According to HSE06, the (001) face of monoclinic SnCsCl₃ (d_slab = 15.3 Å) has a computed bandgap energy of 3.55 eV. Experiment gives SnCsCl3 (P21/c) an optical gap of 3.33 eV (at room temperature, by UV-visible absorption spectroscopy, on a powder). At the HSE06 level, a neutral Rh_Zr center in NiRhZrMg (F4̄3m) (32-atom supercell, referenced to the pure elements) (remark: doubtful: it includes the strain energy of another functional's geometry) shows a formation energy E_f of 1.52 eV. According to r2SCAN+SOC, a neutral V_Se center (site 4 of 4) in PtSeTe (P3m1) (36-atom supercell, referenced to the pure elements) (remark: doubtful: it includes the strain energy of another functional's geometry) has a formation energy E_f of 1.68 eV. According to HSE06, a Na_K center in orthorhombic perovskite NbKO₃ (sublattice concentration 1/6) has a computed max. energy gap near E_F of 3.611 eV and a computed HOMO-LUMO energy gap ΔE_HL of 3.611 eV. At the SOGGA level, a (110) film of NiAlP (about 12 Å thick (on the ordered crystal's own axes), with In for the outermost Al) shows a DOS near E_F (about ±0.2 eV) of 0.379 states/eV per atom. According to HSE06, the (100) face of Ga₂Au₈Sc (P1̄) (d_slab = 9.9 Å) (remark: doubtful: it includes the strain energy of another functional's geometry) has a specific surface energy of 0.94 J/m^2. At the PET-MAD-S 1.6 (machine-learned potential) level, the (100) face of ZnRh₂Nb (I4/mmm) (d_slab = 8.1 Å) shows a specific surface energy of 2.17 J/m^2. According to SOGGA11, Cs5AuAs2 (R-3m) has a cell volume per atom of 51.3 Å³ per atom. According to HSE06, a neutral Sᵢ center in HgMgS₂ (R3̄m) (28 atoms/cell) has a computed max. energy gap near E_F of 2.081 eV and a computed HOMO-LUMO energy gap ΔE_HL of 2.081 eV. According to r2SCAN, a neutral Oᵢ center in α-ZrBaP₂O₈ (C2/m) (36-atom supercell, referenced to the pure elements) has a formation energy E_f of 1.76 eV. At the LDA level, Ti substituting for Fe in FeSn2 (I4/mcm) (12.5% Ti) (remark: not the ground state) shows a DOS near E_F (about ±0.4 eV) of 0.723 states/eV per atom, a DOS spin polarization near E_F of -34.36 %, a total magnetic moment per cell of 8.72 μB and a maximum local spin moment of 1.658 μB. At the r2SCAN level, the (001) face of ZrY₂As₃ (I4/mmm) (d_slab = 16.8 Å) shows a DOS near E_F (about ±0.2 eV) of 0.321 states/eV per atom. At the HSEsol level, Rh₃BaGe₂ (P6/mmm) (remark: doubtful) shows a DOS near E_F (about ±0.4 eV) of 0.274 states/eV per atom. At the r2SCAN level, the (101̄0) face of Ti₆BP₂ (P6̄2m) (d_slab = 5.6 Å) shows a specific surface energy of 2.40 J/m^2. According to r2SCAN, Al₂O₃ (Cmc2₁) has a unit-cell edge length a of 9.678 Å, a unit-cell parameter b of 5.507 Å, a lattice parameter c of 4.928 Å, a ρ of 2.579 g cm⁻³, a mean nearest-neighbour distance of 1.724 Å and a minimum nearest-neighbour distance of 1.682 Å. Experiment gives Al2O3 (R-3c) a density of 3.9 g/cm³ (Dupont fibre). According to HSE06, the (112̄0) face of CuSr₂Ba (R3̄m) (d_slab = 6.5 Å) (remark: doubtful: it includes the strain energy of another functional's geometry) has a specific surface energy of 0.41 J/m^2. According to HSE06, HfNi4Al3 (P4/mmm) has a DOS near E_F (about ±0.4 eV) of 0.366 states/eV per atom. At the r2SCAN level, the (0001) face of Co₃Fe₄ (R3̄m) (d_slab = 11.3 Å) shows a computed bandgap energy of 0.00 eV. According to PBEsol, the (112̄0) face of Zn₂CdS₂Se (R3m) (d_slab = 3.9 Å) has a computed E_g^dir of 2.589 eV. According to r2SCAN, the (112̄0) face of Ni₃Si₄ (R3̄m) (d_slab = 3.6 Å) has a workfunction of 4.80 eV. According to HSE06, the (100) face of ZnHg₃CdTe₅ (Imm2) (d_slab = 6.8 Å) has a computed E_g^dir of 1.531 eV. According to HSE06, the (110) face of Sr₂P₂O₇ (C2/m) (d_slab = 17.0 Å) has an ionization potential of 6.54 eV. According to PBEsol, AgRuLa₂C (P4/mmm) has a DOS near E_F (about ±0.4 eV) of 0.536 states/eV per atom. At the LDA level, BaAlGaSe4 (Ama2) shows a m_h* (harmonic average over directions) of 0.653 mₑ. According to PBEsol+SOC, the (100) face of UBaTe₄ (C2/m) (d_slab = 6.1 Å) (remark: doubtful) has a magnetization M of 0.32 μ_B/atom. At the PET-OMat-S (machine-learned potential) level, AgNiMg₂ (Fm3̄m) shows a cell volume per atom of 16.2 Å³ per atom. At the PET-OMat-S+D3(BJ) (machine-learned potential) level, GaAuS₂ (Ibam) shows a bulk modulus B of 30 GPa. According to HSE06, the (110) face of Mo₃Ti (Fm3̄m) (d_slab = 6.6 Å) has a computed bandgap energy of 0.00 eV. At the r2SCAN level, the (010) face of Al₂GaP₂Sb (Cm) (d_slab = 10.0 Å) shows a specific surface energy of 0.76 J/m^2. According to GFN1-xTB (tight binding), a neutral S-on-Se antisite (site 1 of 3) in TaW3S5Se3 (Cm) (24-atom cell) has a DOS near E_F (about ±0.4 eV) of 0.369 states/eV per atom. According to HSE06, the (0001) face of Zn₄AgAu₂ (R3̄m) (d_slab = 6.9 Å) (remark: doubtful) has a workfunction of 3.99 eV. At the PBEsol+DMFT level, the (100) surface of CsCaMnCl6 (C2) (10.4 Å film) shows a computed bandgap energy of 1.15 eV.